AgS2TaO7 [Cmcm], +0.8% biaxial strain in the (100) plane; LAK; computed minimum direct band gap 2.763 eV
Cs2SnPbSe6 [P1], +2% equibiaxial strain in (001); PBEsol; computed minimum direct band gap 0.452 eV
Sc2CoAlO6 [R3]; mBEEF; computed minimum direct band gap 2.390 eV
Mg2PbSnSe4 [Pmm2]; HSE06; computed minimum direct band gap 1.520 eV
AsFCl2 [Cm], at p = 1 GPa; r²SCAN+D3(BJ) (remark: doubtful: it relaxed to a cell whose proportions differ from the given one's by over 8%); computed minimum direct band gap 4.171 eV
Cu3NbSe3Te [R3m]; DD-RSH-CAM; computed minimum direct band gap 2.939 eV; median energy of optical excitations 5.513 eV
InBiTa2O8 [I-4]; PBEsol; computed minimum direct band gap 2.655 eV
Rb4F3Br [Pmmm]; PBEsol0; computed minimum direct band gap 6.348 eV
Sc2OIBr [C2/m], on the lattice of Y2OIBr; r²SCAN+D3(BJ) (remark: doubtful: the gap is so narrow that the bands may be crossed or inverted); computed minimum direct band gap 0.156 eV
ordered Si0.5Ge0.375Sn0.125 [Amm2]; HSE06; computed minimum direct band gap 0.768 eV
C3Br5AuClN [P2_1/m]; r²SCAN+D3(BJ) (remark: doubtful: the cell's symmetry or starting geometry may have kept it from a lower structure); computed minimum direct band gap 2.767 eV
YTaN2O [P4mm], at p = 5 GPa; PBEsol; computed minimum direct band gap 1.140 eV [experimental value: YTaN2O (alloy, Pnma) at ambient pressure: band gap 2.1 eV (diffuse reflectance)]